DFT results

formula	space group	theory	remark	net magnetization [μ_B/atom]	observed
Ti4CoC2	Cmcm, no. 63	DFT (r2SCAN)	-	0.0	-
ZrTiGe2N5	P-6m2, no. 187	DFT (r2SCAN)	the magnetic order is undecided	0.0	-
CuMgFeO4	Imma, no. 74	r2SCAN+U	-	0.0	-
scandium iodide	P2_1/c, no. 14	r2SCAN+rVV10	-	0.0	-
B8O3S6	C2, no. 5	r2SCAN+rVV10	-	0.0	-
Ti2TaNb7Te16	P-6m2, no. 187	r2SCAN+rVV10	the magnetic order is undecided	0.0	-
V3BC2	Cmcm, no. 63	DFT (r2SCAN)	-	0.0	-
MgAg4Bi2	C2/c, no. 15	r2SCAN+rVV10	-	0.0	-
Ga3Se4	P2/m, no. 10	r2SCAN+rVV10	-	0.0	-
YRhW3O12	R-3, no. 148	DFT (r2SCAN)	-	0.0	-
In2SiO3	Pmma, no. 51	DFT (r2SCAN)	-	0.0	-
CuFeO2	P-1	r2SCAN+U	-	0.0	CuFeO2 (delafossite, rhombohedral, R-3m): saturation moment per atom = 1.25 μB (powder, in a saturating field, 8 K, pulsed-field magnetization)